Computed values

Calculations on the (11-20) surface of AuAg4In [P3m1] (8.9 Å film) with HSEsol (remark: doubtful) yield an average DOS within approximately ±0.2 eV of the Fermi level of 0.313 states/eV per atom.
Calculations on Fe4Co3Ni9 [P-4m2, #115] with PET-OMat-S (machine-learned potential) yield an elastic tensor component C44 of 136.8 GPa and a ν_VRH of 0.267.
Calculations on the neutral V_Sc defect (next to 3 As and 3 S) in Sc6As3SeS2 [C2/m, #12] (36-atom simulation cell) with PBEsol yield an average DOS within approximately ±0.4 eV of the Fermi level of 0.309 states/eV per atom.
With PBEsol, we obtain for Be substituting for Cu (site 1 of 2) in Cu3Nb2O8 [P-1] (1 in 6) (remark: not the ground state; doubtful: the moment doesn't fit the electron count, so bands are partly filled on this k-mesh) an average DOS within approximately ±0.4 eV of the Fermi level of 0.248 states/eV per atom, a spin polarization around the Fermi energy of -4.09 %, a M_tot per cell of 4.253 μB and a highest spin moment of any atom of 0.531 μB.
Calculations on the neutral Al_Rh defect (12-fold site) in Rh3Al [P4/mbm, #127] (supercell size: 32 atoms, chemical potential limit: Al-rich) with HSE06 (remark: doubtful: it includes the strain energy of another functional's geometry) yield a defect formation enthalpy ΔHf of -1.83 eV.
With HSE06, we obtain for CsTlCu2Cl4 (010) [I222, #23] (thickness t = 4.0 Å) a computed minimum direct band gap of 4.727 eV.
With HSE06, we obtain for Sr substituting for Ba in BaPt2Zn2 [I4/mmm] (1 in 5) an average DOS within approximately ±0.4 eV of the Fermi level of 0.281 states/eV per atom.
With EAM (force field), we obtain for Pt3Pd2Cu [P-3m1, #164] an elastic tensor component C44 of 52.90 GPa, a ν_VRH of 0.382, a longitudinal sound velocity vl (polycrystalline) of 4.383 km/s, a transverse acoustic velocity vT in polycrystalline form of 1.917 km/s and a ΘD (elastic) of 266.4 K.
With evGW@r²SCAN, we obtain for Sr6ZrO8 [Fm-3m, #225] a computed widest band gap in the vicinity of the Fermi level of 6.086 eV and a computed HOMO-LUMO energy gap ΔEHL of 6.086 eV.
Calculations on the (101) surface of NbCrN [P4/nmm] (8.3 Å film) with r²SCAN+rVV10 yield an E_surf of 4.03 J m⁻².
Calculations on V3CrMn (001) [Cmcm, #63] (thickness t = 6.1 Å) with LDA yield an average DOS within approximately ±0.2 eV of the Fermi level of 1.213 states/eV per atom.
With r²SCAN+rVV10, we obtain for Pt substituting for Cd in CdSiP2 [I-42d] (1 in 10) a substitution energy of 0.45 eV.
Calculations on a (001)-oriented slab of BaCuSe2 (slab thickness of about 9 Å, surface indexed in the ordered cell) with PBEsol yield a length of lattice vector a of 4.559 Å, a mean NN distance of 2.630 Å and a thickness between the outermost atoms of 6.822 Å.
With BEEF-vdW, we obtain for RbCuCl3 (100) [I4/mcm, #140] (thickness t = 7.0 Å) (remark: doubtful: the k-mesh, or the interpolation on it, may be too coarse) an average DOS within approximately ±0.2 eV of the Fermi level of 0.068 states/eV per atom.
Calculations on CaNiSi3 (100) [I4mm, #107] (thickness t = 6.1 Å) with HSE06 yield a computed band gap of 0.00 eV.
Calculations on CsScMnBr6 (11-20) [P312, #149] (thickness t = 13.6 Å) with PBEsol yield an E_surf of 0.14 J m⁻².
With HSE06, we obtain for the neutral V_Ga defect (next to 10 Al and 2 Ga) in Ga5Al7 [C2/m, #12] (36-atom simulation cell) an average DOS within approximately ±0.4 eV of the Fermi level of 0.355 states/eV per atom.
With PET-OMat-S (machine-learned potential), we obtain for the neutral V_P defect (next to 3 Fe and 6 Mn) in hexagonal MnFeP [P-62m, #189] (27-atom supercell, referenced to the pure elements) (remark: doubtful: it relaxed to a cell whose proportions differ from the given one's by over 8%) a defect formation enthalpy ΔHf of 3.40 eV.
With r²SCAN, we obtain for IrPd7 [Fm-3m] a length of lattice vector a of 7.788 Å.
Calculations on the (010) surface of Ag2GeTe3 [Cc] (6.7 Å film) with HSEsol+SOC yield an electron affinity χ of 4.90 eV.
Calculations on the (100) surface of IrSbS [Pca21] (6.0 Å film) with evGW0@PBEsol yield a computed band gap of 0.95 eV.
Calculations on Sr3Si5 [P31m, #157] with r²SCAN+SOC yield an average DOS within approximately ±0.4 eV of the Fermi level of 0.273 states/eV per atom.
With AM05, we obtain for ordered SrSnSe0.5S1.5 [Cm, #8] a direction-averaged hole mass mh (harmonic mean) of 0.124 m0.
In the lab, B3Si (Imma) shows a band gap of 2.0 eV (diffuse reflectance). Calculations on B3Si [C2/m, #12] with HSE06 yield a computed widest band gap in the vicinity of the Fermi level of 2.170 eV and a computed HOMO-LUMO energy gap ΔEHL of 2.170 eV.